MACE-MPA-0 (machine-learned potential) run on Nb3B2 in P4/mbm (remark: without LO-TO splitting) finished: maximum zone-center phonon frequency (no LO-TO splitting) = 630 cm^-1
DFT-PBEsol run on TaNbWMo in I4/mmm, tetragonal, (001) biaxial strain, ε = -0.5% (remark: without LO-TO splitting) finished: maximum zone-center phonon frequency (no LO-TO splitting) = 252 cm^-1
DFT-r2SCAN run on Ti2GaGe3 in Amm2, orthorhombic (remark: without LO-TO splitting) finished: maximum zone-center phonon frequency (no LO-TO splitting) = 296 cm^-1
Stillinger-Weber (force field) run on Hg2Zn4S3Se3 in P3m1, +1% uniaxial strain along [0001] (remark: without LO-TO splitting) finished: maximum zone-center phonon frequency (no LO-TO splitting) = 444 cm^-1
DFT-PBEsol run on ZrTa2Rh9 in P-3m1, trigonal, uniaxial ε_[11-20] = +2%, ε⊥ = 0 (remark: without LO-TO splitting) finished: maximum zone-center phonon frequency (no LO-TO splitting) = 244 cm^-1
SevenNet-0 (machine-learned potential) run on InGa5P5Sb in P3m1, trigonal, (0001)-plane biaxial strain: +2.4%, cell clamped out of plane (remark: without LO-TO splitting) finished: maximum zone-center phonon frequency (no LO-TO splitting) = 326 cm^-1
DFT-r2SCAN run on LaAuSe2 in C2/m, monoclinic, (001) biaxial strain, ε = -3% (remark: without LO-TO splitting) finished: maximum zone-center phonon frequency (no LO-TO splitting) = 233 cm^-1
PET-MAD-S 1.6 (machine-learned potential) run on Mg2Zn2S3Te in P3m1, trigonal, pressurized to 6 GPa (remark: without LO-TO splitting) finished: maximum zone-center phonon frequency (no LO-TO splitting) = 448 cm^-1
DFT-HSE06 run on InVO4 in Cmcm, orthorhombic, shear strain of +2.25% between the [010] and [001] directions (remark: without LO-TO splitting) finished: maximum zone-center phonon frequency (no LO-TO splitting) = 978 cm^-1 [experiment: unstrained InVO4 (Cmcm): highest zone-centre phonon 918 cm⁻¹ (Raman)]
DFT-r2SCAN run on MoNi5 in P-62m (remark: without LO-TO splitting) finished: maximum zone-center phonon frequency (no LO-TO splitting) = 295 cm^-1
PET-OMAD-S (machine-learned potential) run on Pt3In4 in Cmmm, orthorhombic (remark: without LO-TO splitting) finished: maximum zone-center phonon frequency (no LO-TO splitting) = 185 cm^-1
DFT-r2SCAN run on Mg2La2Pd in I4/mmm, tetragonal, (001)-plane biaxial strain: +3%, cell clamped out of plane (remark: without LO-TO splitting) finished: maximum zone-center phonon frequency (no LO-TO splitting) = 196 cm^-1